At the TM level, SrBe2PAs (I4mm) shows a cell volume per atom of 17.2 A^3/atom.
According to r2SCAN+SOC, Cs3Ag2Cl2Br3 (I4/mmm, #139) (uniaxial strain ∥ [110]: -2%) has a cell volume per atom of 37.0 A^3/atom.
According to mBEEF, NiCu2Ag2 (Cm, #8) has a cell volume per atom of 13.5 A^3/atom.
According to PBEsol, Mg2Si2Bi3Sb (C2) has a cell volume per atom of 32.0 A^3/atom.
According to r2SCAN+SOC, stannite Cu2ZnSiS4 has a cell volume per atom of 17.9 A^3/atom. Experimentally, Cu2ZnSiS4 (Pmn21) has a volume of 18.26 Å³/atom (296 K, diffraction).
At the BLYP level, LaZnSbN (R3m) shows a cell volume per atom of 24.8 A^3/atom.
At the HISS level, NbTa2C2 (R-3m) shows a cell volume per atom of 12.6 A^3/atom.
At the PET-OMat-S (machine-learned potential) level, Cs3F2Br (P-3m1, #164) (biaxial ε∥ = -1.5%, (10-10) plane) shows a cell volume per atom of 34.1 A^3/atom.
At the SevenNet-0 (machine-learned potential) level, K4SiGeAs4 (I222, #23) shows a cell volume per atom of 30.9 A^3/atom.
At the r2SCAN+D3(BJ)-ATM level, wurtzite CdS (P63mc) (-2% uniaxial strain along [0001]) shows a cell volume per atom of 24.9 A^3/atom. Measurements on unstrained CdS (P63mc) find a volume of 25.12 Å³/atom (diffraction).
At the TM level, Ba2ZnH6 (P-3m1, #164) shows a cell volume per atom of 13.0 A^3/atom.
According to PBEsol, HfFe5 (P2/m) (remark: doubtful: it relaxed to a cell whose proportions differ from the given one's by over 8%) has a cell volume per atom of 12.3 A^3/atom.
According to LDA+U, Au2CaSiTe4 (I-42m) has a cell volume per atom of 30.8 A^3/atom.
At the LAK level, Hf2Pd3Ag (P4mm, #99) shows a cell volume per atom of 18.2 A^3/atom.
According to r2SCAN, Na2Mg2SbAs (P4mm, #99) (superlattice, 1/1 stacking) has a cell volume per atom of 25.1 A^3/atom.
According to r2SCAN+D3(BJ)+SOC, Zn2Sn2AsSb3 (C2, #5) has a cell volume per atom of 29.4 A^3/atom.
At the r2SCAN level, CdZn2S2Se (Imm2, #44) shows a cell volume per atom of 22.3 A^3/atom.
According to r2SCAN, ScAl2N3 (Imm2, #44) has a cell volume per atom of 11.7 A^3/atom.
At the PBEsol level, Mo6IrCu (Pm-3, #200) shows a cell volume per atom of 14.7 A^3/atom.
At the r2SCAN+D3(BJ) level, In2Al2SSe3 (Cm, #8) shows a cell volume per atom of 26.2 A^3/atom.
According to PET-MAD-S 1.6 (machine-learned potential), Be3Zn2SeTe4 (R3m, #160) (uniaxial strain ∥ [11-20]: -2.25%) has a cell volume per atom of 23.5 A^3/atom.
At the EAM (force field) level, Pt2Au3 (R-3m, #166) (biaxial ε∥ = +1%, (0001) plane) shows a cell volume per atom of 17.6 A^3/atom.
At the r2SCAN level, Au4SnSiBi4 (Pm) (+0.75% biaxial strain in the (001) plane) shows a cell volume per atom of 26.4 A^3/atom.
According to LDA, AlGa2PO7 (Cm) has a cell volume per atom of 10.6 A^3/atom.